DFT results

The (10-10) face of AlAu2Zr (P63/mmc, hexagonal) (thickness t = 11.5 Å) was studied in PBEsol, where its density of states within about 0.2 eV of the Fermi level equals 0.559 states/eV per atom. GaInS3 (P61, hexagonal) was studied in r²SCAN+rVV10, where its energy of formation equals -0.87 eV per atom. Within r2SCAN, Al substituting for Mn in Ca3Mn2O7 (Cmc21) (25% Al) (remark: not the ground state; doubtful) is found to have a computed widest gap near the Fermi level of 0.875 eV. Measurements on undoped Ca3Mn2O7 (Cmc21) find a band gap of 1.29 eV (polycrystal, 295 K, diffuse reflectance). Within r2SCAN, Pb substituting for Ru in Ru2B3 (P63/mmc) (1 in 16) is found to have a lattice constant a of 2.939 Å, a lattice constant c of 12.89 Å, a mean distance from the doped site to its 7 nearest neighbours of 2.415 Å and a change in volume per atom of 3.080 %. The (001) face of NiPdCo3 (Cmcm, orthorhombic) (thickness t = 4.0 Å) was studied in PBEsol, where its surface energy equals 2.11 J/m². The P_Se defect (site 2 of 2) in Ge3Se2Te (P3m1, trigonal) (1 out of 8) was studied in r²SCAN+rVV10, where its substitution energy equals 0.89 eV. Within optB88-vdW, the (001) face of SnPdLa (Pnma, orthorhombic) (thickness t = 11.9 Å) (remark: doubtful: it includes the strain energy of another functional's geometry) is found to have a surface energy of 1.36 J/m². Within PBEsol+DMFT, the (101) face of Au3TiMg2 (P4/mmm, tetragonal) (thickness t = 6.0 Å) is found to have a largest lasting moment of a d shell in the paramagnet of 0.762 μB, a largest instantaneous moment of a d shell of 1.782 μB and a mass enhancement of the quasiparticles of 1.656. A neutral Pt-on-Ni antisite (site 2 of 2) in PtNi2Ga (I-4m2) (32-atom cell) was studied in MS-PBEl, where its density of states within about 0.4 eV of the Fermi level equals 1.119 states/eV per atom. Ga2Fe12SiGe (I4/mmm, tetragonal) was studied in LDA, where its net moment equals 1.36 μB per atom. Within SG4, the (101) face of ThAsS (P4/nmm, tetragonal) (thickness t = 7.2 Å) is found to have a work function of 4.16 eV. The (010) surface of FrRbO4 (C2/m) (6.4 Å film) was studied in r²SCAN+D3(BJ)-ATM, where its computed band gap equals 0.00 eV.